{"compound": "RuNiAl2", "space_group": "No. 123", "system": "ε_[001] = +1.2%, uniaxial", "method": "LAK", "remark": "doubtful: it includes the strain energy of another functional's geometry", "total energy per atom referenced to zero strain [meV per atom]": -1.928}
{"compound": "L12 NbZn3", "method": "PBE", "bulk modulus B0 [GPa]": 120}
{"compound": "Mg2Co3O5", "space_group": "No. 119", "method": "SevenNet-0 (machine-learned potential)", "remark": "without LO-TO splitting", "ω_max(Γ) [1/cm]": 523}
{"compound": "Sn3PO4F3", "space_group": "No. 146", "system": "ε_[1-100] = +1.6%, uniaxial", "lab value": "unstrained Sn3PO4F3 (R3): volume = 17.34 Å³/atom (diffraction)", "method": "MACE-MPA-0 (machine-learned potential)", "volume [A^3/atom]": 18.8}
{"compound": "ideal beta-cristobalite silica", "lab value": "SiO2 (phase not stated): band gap = 9.0 eV (indirect)", "method": "HSE06@PBE", "calculated bandgap [eV]": 7.21}
{"compound": "Li3LaPSb", "space_group": "No. 156", "method": "PBE", "bulk modulus B0 [GPa]": 47}
{"compound": "Ir8GeSi7", "space_group": "No. 146", "method": "SevenNet-l3i5 (machine-learned potential)", "bulk modulus B0 [GPa]": 241}
{"compound": "B2 cobalt aluminide", "space_group": "No. 221", "method": "LDA", "remark": "doubtful: it includes the strain energy of another functional's geometry", "configurational energy (R-3m ordering taken as zero) [meV per atom]": -381.8}
{"compound": "WMoO6", "space_group": "No. 65", "method": "HSE06@PBE", "calculated bandgap [eV]": 1.85}
{"compound": "ScInN2", "space_group": "No. 123", "method": "SevenNet-0 (machine-learned potential)", "remark": "without LO-TO splitting", "ω_max(Γ) [1/cm]": 445}
{"compound": "Mn2V4O13", "space_group": "No. 69", "method": "PBE+U", "magnetic moment per atom [Bohr magnetons per atom]": 0.42}
{"compound": "manganese gallium nitride", "space_group": "No. 221", "system": "+0.8% (001) biaxial strain", "lab value": "unstrained Mn3GaN (Pm-3m): volume = 11.85 Å³/atom (diffraction)", "method": "PET-OMat-S (machine-learned potential)", "volume [A^3/atom]": 10.9}
{"compound": "RePtSb", "space_group": "No. 216", "method": "SevenNet-0 (machine-learned potential)", "remark": "doubtful: the cell is unstable against strain in DFT", "elastic stiffness constant C11 [GPa]": 140.8, "elastic stiffness constant C12 [GPa]": 186.1, "elastic stiffness constant C44 [GPa]": -8.91}
{"compound": "Sn2SSe", "space_group": "Pmm2", "system": "-1% biaxial strain in the (001) plane", "method": "PBE", "total energy per atom referenced to zero strain [meV per atom]": 1.763, "mean biaxial stress (tension positive) [GPa]": -1.002}
{"compound": "CoNi4Si10", "space_group": "No. 166", "method": "r2SCAN+rVV10", "DOS within ~0.4 eV of EF [states/eV per atom]": 0.213}
{"compound": "Cs5Cl3Br2", "space_group": "No. 65", "system": "ε_[010] = -1%, uniaxial", "method": "vdW-DF-cx", "volume [A^3/atom]": 35.3}
{"compound": "Pt2AuAg", "space_group": "No. 10", "system": "+0.75% (001) biaxial strain", "method": "PBEsol", "volume [A^3/atom]": 15.9}
{"compound": "Cd2PtZn", "space_group": "P4/mmm", "system": "-3.6% biaxial strain in the (001) plane", "method": "MACE-MPA-0 (machine-learned potential)", "volume [A^3/atom]": 17.7}
{"compound": "perovskite cadmium titanate", "space_group": "No. 62", "lab value": "CdTiO3 (Pna21): volume = 11.03 Å³/atom (diffraction)", "method": "SevenNet-l3i5 (machine-learned potential)", "volume [A^3/atom]": 11.4}
{"compound": "Mg2BiVN4", "space_group": "No. 119", "method": "PET-OMat-S (machine-learned potential)", "formation enthalpy [eV per atom]": -0.23}
{"compound": "Li4GeCO6", "space_group": "No. 5", "system": "under 12 GPa", "method": "HSE06@PBE", "calculated bandgap [eV]": 6.52}
{"compound": "WMo2N3", "space_group": "P63/mmc", "method": "PET-MAD-S 1.6 (machine-learned potential)", "bulk modulus B0 [GPa]": 308}
{"compound": "PtNiSi2", "space_group": "No. 4", "system": "+2% (001) biaxial strain", "method": "PBEsol", "calculated bandgap [eV]": 0.00}
{"compound": "gold", "space_group": "No. 225", "method": "PBE+D3(BJ)+SOC", "DOS within ~0.2 eV of EF [states/eV per atom]": 0.298, "average vF [10⁵ m/s]": 12.86}